Calculated properties

Li2GeWO6 (space group R-3) by PBE (remark: without LO-TO splitting) → highest Γ-point phonon frequency 864 1/cm
zirconium oxide (space group Pca2_1), (100) face, 5.3 Å film by PBE → E_vac − E_VBM 7.47 eV
TaSiC2 (space group P3m1) by PBEsol → lattice parameter a 3.214 Å, cell parameter along the c axis 10.88 Å
SnPbSTe (space group R3m) by r2SCAN+rVV10 (remark: doubtful: the gap is so narrow that the bands may be inverted) → directional harmonic mean hole mass ⟨1/m_h*⟩⁻¹ 0.080 m₀
1T-tin(IV) sulfide, atomically thin sheet, 3 layers by HSE06@PBE → computed minimum direct band gap 2.529 eV [experiment: bulk SnS2 (P-3m1): smallest direct gap = 2.88 eV (optical measurement)]
lead sulphide, atomically thin sheet by PBE → average nearest-neighbor distance 2.816 Å, distance between the outermost atomic planes 2.429 Å, average distance d_avg from S to the 4 nearest atoms 2.816 Å
tetragonal germanium oxide, (100) face, 6.6 Å film by HSE06 → conduction band minimum below the vacuum level 5.77 eV
Ta2HfC3 (space group P-3m1), (10-10) face, 8.3 Å film by PBEsol → work function 4.54 eV
germanium(IV) nitride (space group P31c), neutral vacancy on the Ge sublattice (site 2 of 2), 28-atom cell, N-rich by MACE-MPA-0+D3(BJ) (machine-learned potential) → defect formation energy 8.49 eV
TaGeSi (space group P3_212), (0001) face, 6.7 Å film by PBEsol → computed energy gap 0.00 eV [experiment: bulk TaGeSi (phase not stated): band gap = 0 eV (metallic, no gap)]
cassiterite (stannic oxide), (001) face, 8.1 Å film by HSE06@PBE → computed minimum direct band gap 1.940 eV [experiment: bulk SnO2 (P42/mnm): band gap = 3.5 eV (approximate)]
LaLi4Rb (space group P6/mmm), (11-20) face, 7.8 Å film by PBE (remark: doubtful: it includes the strain energy of another functional's geometry) → surface energy 0.28 J/m²
nickel thiogallate (space group P-3m1), atomically thin sheet, 2 layers by r2SCAN (remark: not the ground state) → conduction band minimum below the vacuum level 3.73 eV
Zn5Se2Te3 (space group R3m) by PBEsol → lattice parameter a 4.175 Å, cell parameter along the c axis 50.99 Å, mass per unit volume 5.617 g/cc, average nearest-neighbor distance 2.522 Å, shortest nearest-neighbor distance 2.434 Å
α-titanium (space group P6_3/mmc), neutral single vacancy, 36-atom cell, from the pure elements by GFN1-xTB (tight binding) → defect formation energy 0.49 eV [experiment: Ti (P63/mmc): vacancy formation energy = 1.27 eV]
IrCoCuAl3 (space group P4mm), neutral Cu vacancy, 24-atom cell, from the pure elements by LAK (remark: doubtful: it includes the strain energy of another functional's geometry) → defect formation energy 0.57 eV
delta-Al3Ni2 (space group P-3m1) by PBE+D2 → mean density of states in a window of roughly ±0.2 eV centred on E_F 0.266 states/eV per atom
GaScCu2O4 (space group P-3m1), Cu-site Cd, 12.5% Cd by PBE0 → computed largest E_g near the Fermi energy 1.673 eV, computed occupied-unoccupied gap 0.000 eV
Au3Zn (space group Pm-3m), (111) surface, 7.0 Å film by PBEsol → computed energy gap 0.00 eV
In3AgNi (space group P3m1) by PET-OMat-S (machine-learned potential) (remark: without LO-TO splitting) → highest Γ-point phonon frequency 189 1/cm
Zr2TiHfO8 (space group I-42m), neutral Ti-on-Zr antisite defect, 48-atom cell, from the pure elements by MACE-MPA-0 (machine-learned potential) → defect formation energy 1.31 eV
NbTiB2 (space group Amm2), neutral vacancy on the Nb sublattice, 28-atom cell by rev-vdW-DF2 → mean density of states in a window of roughly ±0.4 eV centred on E_F 0.486 states/eV per atom
Al5Ga3P8 (space group P3m1), P-site Si (next to 2 Al and 2 Ga), 1 in 16 by PBEsol → lattice parameter a 7.701 Å, cell parameter along the c axis 6.380 Å, mean dopant-site bond length (CN = 4) 2.410 Å, lattice volume change on a per-atom basis 0.622 %
chalcopyrite copper indium selenide (space group I-42d), (110) face, 6.2 Å film by PBEsol → E_vac − E_VBM 5.21 eV [experiment: CuInSe2 (I-42d): ionisation energy = 5.65 eV (single crystal, (011) face, photoelectron spectroscopy)]
Zr5Ge3 (space group P6_3/mcm) by PBEsol → mean density of states in a window of roughly ±0.4 eV centred on E_F 0.506 states/eV per atom
Ag5PS4I2 (space group Amm2) by MACE-MPA-0 (machine-learned potential) → mean atomic volume 25.7 Å³/atom
ZnS (space group Imm2), neutral S vacancy, under +0.75% of biaxial strain in the (110) plane, 32-atom cell by PBE0@PBE → computed largest E_g near the Fermi energy 3.581 eV, computed occupied-unoccupied gap 3.581 eV [experiment: undoped ZnS (β (cubic)): band gap = 3.6 eV (direct)]
Cd2As3P (space group C2) by PBEsol (remark: doubtful) → ⟨ε_∞⟩ 14.63, isotropically averaged refractive index n(λ → ∞) 3.825
chromium silicon tritelluride, Cr-site Ag in a sheet, 1 in 6 by PBEsol → work function 4.92 eV
aluminium antimonide, (110) face, 4.4 Å film by PBEsol → conduction band minimum below the vacuum level 3.81 eV [experiment: electron affinity = 3.65 eV (single crystal, (110) face, photoelectric threshold minus gap)]
SnGeN2 (space group Ima2), (010) face, 7.8 Å film by MACE-MPA-0 (machine-learned potential) → surface energy 0.72 J/m²
InAlGa2O6 (space group R3), Ga-site Cd (site 2 of 2), 1 in 8 by r2SCAN → computed largest E_g near the Fermi energy 2.943 eV, computed occupied-unoccupied gap 0.000 eV